[PBE] AgCsO (#139), +2% equibiaxial strain in (001): computed E_g^dir = 1.359 eV
[PET-MAD-S 1.6 (machine-learned potential)] Ga2SbBr (R-3m): V/N = 25.5 Å³ per atom
[SevenNet-l3i5+D3(BJ) (machine-learned potential)] In3O6Sc (#146): isotropic shear modulus μ (Hill approximation) = 62.40 GPa, isotropic Young's modulus in the Voigt–Reuss–Hill (VRH) scheme = 166.0 GPa, stiffness matrix element C11 = 269.2 GPa, stiffness matrix element C12 = 144.4 GPa, stiffness matrix element C13 = 112.4 GPa, stiffness matrix element C33 = 208.6 GPa
[r2SCAN] YScGa6N8 (C2/m): computed E_g^dir = 0.357 eV
[PBEsol] Na3OCl (Pm-3m), +2% biaxial strain in the (111) plane: V/N = 18.5 Å³ per atom; vs lab value: unstrained Na3OCl (Pm-3m): volume = 18.18 Å³/atom (diffraction)
[PBEsol] Nb2O8VW (#6), [100] axis strained uniaxially by -3%: unit-cell parameter a = 4.673 Å, unit-cell parameter b = 2.868 Å, unit cell dimension c = 9.811 Å, density = 6.928 g/cm³, average nearest-neighbor distance ⟨d_NN⟩ = 1.965 Å, d_min(O–first shell) = 1.905 Å
[PET-OMAD-S (machine-learned potential)] AlAs3Ga2 (#44): V/N = 22.8 Å³ per atom
[GFN1-xTB (tight binding)] B1 InN: Θ_D (elastic) = 426.1 K; vs lab value: InN (wurtzite, P63mc): Debye temperature = 660 K (calorimetric, calorimetry)
[r2SCAN] GeHfO8Ti2 (#3), -1.2% equibiaxial strain in (001): elastic strain energy = 3.521 meV/atom, ⟨σ_∥⟩ (tension positive) = -3.822 GPa
[PBEsol] InAlO3 (R3m), -3% biaxial strain in the (11-20) plane: average electron effective mass = 0.27 m0
[PBE] SnAl2 (Immm), at 3 GPa: unit-cell parameter a = 3.042 Å, unit-cell parameter b = 3.897 Å, unit cell dimension c = 10.03 Å, density = 4.825 g/cm³, average nearest-neighbor distance ⟨d_NN⟩ = 2.882 Å, d_min(Sn–first shell) = 3.042 Å
[PBE] O6Pb2TiZr (#44): unit-cell parameter a = 5.801 Å, unit-cell parameter b = 8.091 Å, unit cell dimension c = 5.911 Å, density = 7.775 g/cm³, average nearest-neighbor distance ⟨d_NN⟩ = 2.037 Å